First-principles data

Ti5PtZn2 [I4/mmm, tetragonal] | MACE-MPA-0 (machine-learned potential) | mean atomic volume 15.9 Å³ per atom
NbSeTe [R3m, rhombohedral] | r2SCAN+D3(BJ) | mean atomic volume 24.4 Å³ per atom
Rh4Al [I4/m, tetragonal] | PET-OMAD-S (machine-learned potential) | mean atomic volume 13.5 Å³ per atom
Hf2PtS2Se4 [Cm] | MACE-MPA-0+D3(BJ) (machine-learned potential) | mean atomic volume 22.3 Å³ per atom
Ti3Ru4Zn [R-3m, rhombohedral] | PET-MAD-S 1.6 (machine-learned potential) | mean atomic volume 14.2 Å³ per atom
chalcopyrite CdGeP2 | DFT-r2SCAN | mean atomic volume 22.5 Å³ per atom; vs expt.: volume 22.15 Å³/atom (diffraction)
B2 ScIr | PET-OMAD-S (machine-learned potential) | mean atomic volume 16.2 Å³ per atom; vs expt.: volume 16.48 Å³/atom (diffraction)
K5LiSb2 [R-3m] | optB86b-vdW | mean atomic volume 37.0 Å³ per atom
ordered InSe0.5S0.5 [Pmn21, orthorhombic] | DFT-r2SCAN | mean atomic volume 26.3 Å³ per atom
LiAgAlGaS4 [I-4] | rSCAN | mean atomic volume 20.7 Å³ per atom
ordered PdSe1.5S0.5 [P-3m1, trigonal] | rVV10 | mean atomic volume 20.4 Å³ per atom
TiCoNiCu [P4mm, tetragonal] | DFT-PBEsol | mean atomic volume 11.7 Å³ per atom
Fr2MgS2 [Ibam] | DFT-r2SCAN | mean atomic volume 35.2 Å³ per atom
NiCu2 [P-3m1, trigonal] | r2SCAN+rVV10 | mean atomic volume 10.9 Å³ per atom
La2PtSi2 [C2/m, monoclinic] | SevenNet-0 (machine-learned potential) | mean atomic volume 23.8 Å³ per atom
PbCuAsF [P4/nmm, tetragonal] | DFT-HSE06 | mean atomic volume 18.1 Å³ per atom